Q: What does LDA give for SnSrBr4 [#129] (at 4 GPa)?
A: The harmonic average of the effective mass of holes over crystal directions is 0.795 m₀.

Q: What does PET-MAD-S 1.6 (machine-learned potential) give for BaCaF4 [R-3m]?
A: The volume is 16.6 Å^3/atom.

Q: What does GW (G0W0 from PBE) give for rutile MgF2 (-0.5% biaxial strain in the (001) plane)?
A: The theoretical smallest valence-to-conduction band gap at the same k-point is 11.41 eV.
Experiment gives unstrained MgF2 (P42/mnm) an optical gap of 11.8 eV (single crystal, approximate one-photon absorption edge).

Task: estimate the PBE+D3(BJ) result for MoWS2Se2 [#187] (-3% biaxial strain in the (0001) plane).
Answer: theoretical bandgap 0.88 eV
Measurements on MoWS2Se2 (alloy, P63/mmc) find an optical gap of 1.74 eV (nanostructure, UV-Vis absorbance).

Task: estimate the HSE06 result for spinel Cr2CdO4 [#227] (spins ferromagnetic).
Answer: largest atomic spin magnetic moment 2.917 Bohr magnetons

Q: What does PBE give for HgBeS2 [#160]?
A: The min. optical phonon freq. at Γ (imag. as negative) is 57.95 cm⁻¹.

Task: estimate the PBEsol result for a sheet of InGaSe2.
Answer: min. optical phonon freq. at Γ (imag. as negative) 44.33 cm⁻¹

Task: estimate the PBE result for MgZnSe2 [Cmmm].
Answer: theoretical density 3.881 g cm⁻³, average distance from each atom to its closest neighbor 2.509 angstrom, lattice parameter along the a axis 9.963 angstrom, unit-cell edge length b 10.21 angstrom, unit cell dimension c 4.167 angstrom and ⟨d⟩ from the Se site to its 4 NNs 2.543 angstrom

Task: estimate the PBEsol result for L12 PdCu3 [Pm-3m] (started as Pm-3m) (remark: doubtful).
Answer: average band velocity magnitude at E_F 6.145 10⁵ m/s

Task: estimate the PBE result for CoZn [P-6m2] (+0.75% biaxial strain in the (0001) plane).
Answer: mean density of states in a window of roughly ±0.2 eV centred on E_F 1.140 states/eV per atom, average band velocity magnitude at E_F 2.576 10⁵ m/s, spin polarization ratio near the Fermi energy -67.62 %, largest atomic spin magnetic moment 1.441 Bohr magnetons, energy difference ΔE with respect to the unstrained lattice 1.264 meV atom⁻¹ and average in-plane stress (tensile positive) 2.056 GPa

Q: What does r²SCAN give for an isolated sheet of SnSeS (remark: doubtful)?
A: The ionization potential is 6.72 eV.

Q: What does GFN1-xTB (tight binding) give for rocksalt AlAs?
A: The longitudinal acoustic velocity (polycrystalline average) is 5.254 km s⁻¹, the transverse wave speed c_T in a polycrystalline solid is 2.703 km s⁻¹ and the Debye temperature from elastic constants is 353.6 K.
In experiments on AlAs (F-43m), the longitudinal speed of sound is 5.7 km/s (approximate, derived from GaAs/AlAs superlattice line frequencies with elastic model, along growth axis, Raman folded acoustic phonons) and the Debye temperature is 416 K (single crystal).

Q: What does PBE give for Mg2GeSiO6 [#9] (+2.4% uniaxial strain along [010])?
A: The harmonic average of the effective mass of holes over crystal directions is 4.242 m₀, the energy difference ΔE with respect to the unstrained lattice is 1.817 meV atom⁻¹ and the σ (uniaxial, tension positive) is 2.239 GPa.

Task: estimate the PBEsol result for Zr2SrBaO6 [#44] (at 8 GPa).
Answer: electron effective mass m* 0.64 m₀

Task: estimate the PBEsol result for ZnCdS2 [#115] (+0.75% biaxial strain in the (001) plane).
Answer: relative change in the (001) interplanar spacing -1.015 %

Task: estimate the SevenNet-l3i5 (machine-learned potential) result for Co3Ru3MoTa [#6].
Answer: min. optical phonon freq. at Γ (imag. as negative) 58.49 cm⁻¹

Q: What does rVV10 give for GeBiSbTe4 [R3m] (-1.6% biaxial strain in the (0001) plane)?
A: The volume is 32.1 Å^3/atom.

Task: estimate the PBE+D3(BJ) result for Al4TeSe2S [#156].
Answer: heat of formation -0.59 eV/atom

Q: What does PBEsol give for Al3PAs2 [#186]?
A: The volume is 22.1 Å^3/atom.

Task: estimate the PBEsol result for m-HfO2 (+2.4% biaxial strain in the (001) plane).
Answer: longest O–neighbour distance in the first coordination sphere 2.264 angstrom and relative change in the (001) interplanar spacing -2.010 %

Task: estimate the LDA result for hexagonal GeSb2Te4 [R-3m].
Answer: bulk modulus K 42 GPa

Q: What does rev-vdW-DF2 give for MoWSe2Te2 [#187]?
A: The heat of formation is -0.37 eV/atom.

Q: What does PBEsol give for CoNi3Ge2Si2 [Pm]?
A: The volume is 12.3 Å^3/atom.

Q: What does r²SCAN give for rocksalt RbBr [#225] (+2% biaxial strain in the (001) plane, other dimensions held)?
A: The electron effective mass m* is 0.38 m₀.